Simulation summary

ordered Ta0.5Nb0.5Ga3 (C2/m)
functional: PET-OMAD-S (machine-learned potential)
remark: without LO-TO splitting
top optical phonon: 229 cm-1

AgBa2Sb(110) surface (Fm-3m), 5.9 Å slab
functional: PBE+D3(BJ)
surface energy: 0.72 J/m2

ordered Sc0.5In0.5N (R-3m), neutral V_{N}, periodic cell with 28 atoms
functional: PBE
remark: doubtful
net spin moment of the cell: 0.317 μB
largest spin moment on one atom: 0.020 μB

AlGaInScO6 (R3)
functional: LAK
remark: doubtful
hole mass (harmonic mean over directions): 3.054 m_e

InLi(110) surface (Pm-3m), 14.2 Å slab
functional: r2SCAN
density of states within about 0.2 eV of the Fermi level: 0.262 states/eV per atom

CuAl2 (Immm)
functional: PBE
density of states within about 0.2 eV of the Fermi level: 0.340 states/eV per atom
mean Fermi velocity: 10.83 10⁵ m/s

fcc nickel(001) surface, 5.3 Å slab
functional: LDA
spin polarisation near the Fermi level: -80.70 %
largest spin moment on one atom: 0.740 μB

GePb3C3Sn(11-20) surface (P3m1), 5.9 Å slab
functional: PBEsol
work function: 4.21 eV

bcc elemental potassium
functional: PBE
volume: 72.0 Å³/atom
experiment: volume 72.23 Å³/atom (78 K, diffraction)

MoTiPdSe6 (Cm), 2D form, 1L
functional: PBE+D3(BJ)
theoretical band gap: 0.00 eV

monoclinic KO3Cl (P21/m), (010) surface, 11.2 Å film
functional: r2SCAN
theoretical smallest direct gap: 5.757 eV
experiment: bulk KO3Cl (P21/m): band gap 8.0 eV (reflection and photoemission yield spectra)

Si2CGe (P-4m2)
functional: LDA
density of states within about 0.4 eV of the Fermi level: 0.171 states/eV per atom

ordered Sn0.5Ge0.5Sb (P-3m1)
functional: PET-OMAD-S (machine-learned potential)
volume: 26.0 Å³/atom

AlGaInP3(11-20) surface (P3m1), 4.0 Å slab
functional: PET-OMAD-S+D3(BJ) (machine-learned potential)
surface energy: 0.93 J/m2

InSc3YN5 (R3m), O_{N} (site 5 of 5), 1 in every 20 substituted
functional: LDA
remark: doubtful: it includes the strain energy of another functional's geometry
substitution energy: -2.89 eV

SnPb3O4 (Pmm2), 2D form, 1L
functional: rev-vdW-DF2
energy of formation: -1.23 eV/atom